First-principles data

Compound & Symmetry & Method & Result & experimental value \\
\hline
tetragonal LiBeAs & P4/nmm, tetragonal & r2SCAN & volumetric mass density 3.49 g/cm^3; E_compound − E_competing phases -113 meV/atom; E_coh 3.33 eV atom⁻¹ & density 3.41 g/cm³ (ZrSiS type, single crystal) \\
SiI2Br & C2/m & r2SCAN+rVV10 & average volume per atom 39 Å³ per atom & - \\
kagome-staircase nickel orthovanadate & - & r2SCAN & average volume per atom 11 Å³ per atom & volume 10.70 Å³/atom (299 K, diffraction) \\
cubic antiperovskite lithium oxychloride & - & r2SCAN & average volume per atom 11 Å³ per atom & - \\